Simulation summary

CsPbI3 in P4/mbm, on the lattice of CsSnI3 by r2SCAN -> calculated minimum vertical band gap 1.775 eV
ordered ZnS0.8Te0.2 in I-4m2, biaxially strained by -4.5% in the (001) plane by Stillinger-Weber (force field) -> atomic volume 21.1 Å^3/atom
orthorhombic silicon(IV) sulfide by PET-OMAD-S+D3(BJ) (machine-learned potential) -> atomic volume 22.2 Å^3/atom; vs observed: volume 24.65 Å³/atom (diffraction)
TiMo3 in R-3m by PET-OMAD-S (machine-learned potential) -> polycrystalline shear modulus in the Voigt-Reuss-Hill approximation 69.86 GPa, Hill-averaged Young's modulus 189.3 GPa, elastic tensor component C11 309.1 GPa, elastic tensor component C12 161.4 GPa, elastic tensor component C13 184.4 GPa, elastic tensor component C33 279.0 GPa
wurtzite Si0.5Ge0.5 in P63mc by GFN1-xTB (tight binding) -> atomic volume 23.2 Å^3/atom
ordered Si0.5Ge2.5N4 in Pm, biaxially strained by +1.5% in the (001) plane by SCAN -> electron effective mass m* 0.28 m0
B8 ferrous oxide, +4.5% [11-20] uniaxial strain by LDA -> calculated E_gap 0.00 eV
AlNbO4 (aluminium niobate) in Cmmm, biaxially strained by +1.6% in the (010) plane by PBE -> lattice parameter along the a axis 6.535 Å, lattice constant b 6.517 Å, c 3.043 Å, mass per unit volume 4.712 g cm⁻³, average nearest-neighbour interatomic distance 1.970 Å, shortest O–neighbor distance in the first coordination shell 1.954 Å
Sn2GeSi3N8 in Pm by PET-OMAD-S (machine-learned potential) -> polycrystalline shear modulus in the Voigt-Reuss-Hill approximation 66.99 GPa, Hill-averaged Young's modulus 176.8 GPa, νH 0.320, estimated Vickers hardness (empirical correlation) 10.12 GPa, longitudinal wave velocity of the polycrystalline aggregate 7.289 km s⁻¹, polycrystalline shear wave velocity 3.752 km s⁻¹
CsPbBr2Cl in P4/mmm by rSCAN -> calculated E_gap 2.01 eV; vs observed: CsPbBr2Cl (alloy, Pnma): band gap 2.59 eV
ordered PtCoGe0.5Si1.5 in Pm by PET-MAD-S 1.6 (machine-learned potential) -> atomic volume 13.7 Å^3/atom
ordered In0.5Ga0.5As0.5Sb0.5 in Pmm2, pressure: 6 GPa by LDA -> atomic volume 25.7 Å^3/atom